DFT results

DFT (r2SCAN) run on RbMnBiTe (I4/mmm) finished: volume = 34.8 Å³ per atom
DFT (r2SCAN) run on Ca2PdGe (#63) finished: volume = 22.6 Å³ per atom
DFT (r2SCAN) run on Mn2HgPo4 (#227) finished: volume = 32.5 Å³ per atom
DFT (r2SCAN) run on Sr2CoMnO6 (#139) finished: volume = 11.3 Å³ per atom
DFT (r2SCAN) run on LuFe2Si2 (#139), NM calculation finished: volume = 14.2 Å³ per atom
DFT (r2SCAN) run on Cu6NiS7 (#156) finished: volume = 16.9 Å³ per atom
r²SCAN+rVV10 run on CsSnI2Br (#62) finished: volume = 43.1 Å³ per atom
r²SCAN+U run on CdNi2TeO6 (#146) finished: volume = 11.3 Å³ per atom
DFT-PBE run on MgHfCu (#129) finished: volume = 18.6 Å³ per atom
r²SCANh run on SrI2 (#225) finished: volume = 43.2 Å³ per atom [experiment: SrI2 (Pbca): volume = 41.45 Å³/atom (diffraction)]
DFT-PBE run on Hf5GaSn2 (#140) finished: volume = 21.1 Å³ per atom
DFT (r2SCAN) run on Sr3N2 (#71) finished: volume = 24.4 Å³ per atom